Calculated properties

We ran DFT (r2SCAN) on AuPaN2 (R-3m) and found that its volume is 17.1 Å³ per atom.

We ran r²SCAN+rVV10 on MnGa2Se4 (I-4) and found that its volume is 24.6 Å³ per atom. In the lab, MnGa2Se4 (I-4) shows a volume of 24.76 Å³/atom (diffraction).

When orthorhombic KMgBi (Pnma) is calculated with DFT (r2SCAN), the volume is 31.9 Å³ per atom.

We ran r²SCAN+U on monoclinic Co$_{7}$Au$_{9}$O$_{16}$ (C2/m) (no spin) and found that its volume is 11.4 Å³ per atom.